Calculated properties

Mo15Co (Pm-3m), -0.75% uniaxial strain along [111] by GGA-PBEsol => net magnetization 0.09 μ_B/atom
trigonal W<sub>2</sub>TiMoSe<sub>8</sub> (P3m1) by r2SCAN+rVV10 => heat of formation -0.77 eV per atom
tetragonal MoPt<sub>2</sub>Cd (P4/mmm) by r²SCAN => heat of formation -0.37 eV per atom
tetragonal Co<sub>4</sub>Cu (I4/m) by LDA => electronic DOS in a window of about ±0.2 eV centered on the Fermi energy 1.044 states/eV per atom, spin polarization near the Fermi level -64.76 %, highest spin magnetic moment among all atomic sites 1.544 Bohr magnetons
orthorhombic Hf<sub>3</sub>Si (Cmcm) by HSE06 => electronic DOS in a window of about ±0.2 eV centered on the Fermi energy 0.338 states/eV per atom
CaHgAs (P63/mmc) by HSE06 => electronic DOS in a window of about ±0.2 eV centered on the Fermi energy 0.315 states/eV per atom
Cd3Hg5Te8 (R3m) by r²SCAN => average volume per atom 35.5 Å^3/atom
monoclinic InLaAu<sub>2</sub>Zn<sub>2</sub> (C2/m) by r2SCAN+SOC => computed E<sub>gap</sub> 0.00 eV
rhombohedral BSe (R-3m) by PET-OMat-S (machine-learned potential) (remark: doubtful: it includes the strain energy of another functional's geometry) => heat of formation -0.15 eV per atom
rock-salt YN, biaxially strained by -0.8% in the (110) plane by r²SCAN => average volume per atom 14.5 Å^3/atom; vs experiment: unstrained YN (Fm-3m): volume = 14.65 Å³/atom (diffraction)
hexagonal SrAgZn (P-62m) by GGA-PBEsol => heat of formation -0.19 eV per atom
orthorhombic ordered Mg<sub>0.5</sub>Cd<sub>0.5</sub>Se (Amm2) by GGA-PBEsol => reciprocal of the direction-averaged inverse hole effective mass 0.622 m_0, shear modulus (VRH average) 9.97 GPa, E<sub>Hill</sub> 26.45 GPa, ν<sub>VRH</sub> 0.326, polycrystalline longitudinal sound velocity 2.982 km/s
monoclinic C<sub>2</sub>H<sub>8</sub>IN (C2/m), P = 3 GPa by LDA (remark: doubtful) => average electron effective mass 0.74 m_0
orthorhombic YInPb<sub>2</sub>O<sub>7</sub> (Imma) by GGA-PBEsol (remark: without LO-TO splitting) => highest Γ-point phonon frequency 643 cm⁻¹
monoclinic Ca<sub>5</sub>P<sub>8</sub> (C2/m), biaxially strained by +1% in the (001) plane by SevenNet-0 (machine-learned potential) => average volume per atom 22.9 Å^3/atom
rhombohedral Ru<sub>2</sub>NiAl<sub>4</sub> (R-3m) by MACE-MPA-0 (machine-learned potential) => average volume per atom 14.4 Å^3/atom
tetragonal PdAgZnAl (P4/nmm) by r²SCAN => ρ 8.521 g cm⁻³, mean nearest-neighbour distance 2.640 Å
orthorhombic InAl<sub>2</sub>B<sub>2</sub>Sb<sub>4</sub>P (Imm2) by optPBE-vdW => reciprocal of the direction-averaged inverse hole effective mass 0.161 m_0
monoclinic ZrTi<sub>2</sub>Se<sub>6</sub> (C2/m), biaxially strained by -2% in the (001) plane by HSE06+D3(BJ) => computed E<sub>gap</sub> 0.00 eV
monoclinic Pb<sub>3</sub>SnSe<sub>4</sub> (C2/m) by GGA-PBEsol => computed E<sub>gap</sub> 0.00 eV
Nb2CoIrNi8 (P-4m2), +0.8% uniaxial strain along [100] by r²SCAN => net magnetization 0.34 μ_B/atom
orthorhombic Sr<sub>2</sub>Pd<sub>2</sub>Ag (Immm) by HISS => average volume per atom 25.1 Å^3/atom
tetragonal FePdSb (P4/nmm) by PET-OMat-S (machine-learned potential) => compression modulus 106 GPa
Au4Ge (I4/m), on the lattice of Au4Sn by r²SCAN => electronic DOS in a window of about ±0.2 eV centered on the Fermi energy 0.365 states/eV per atom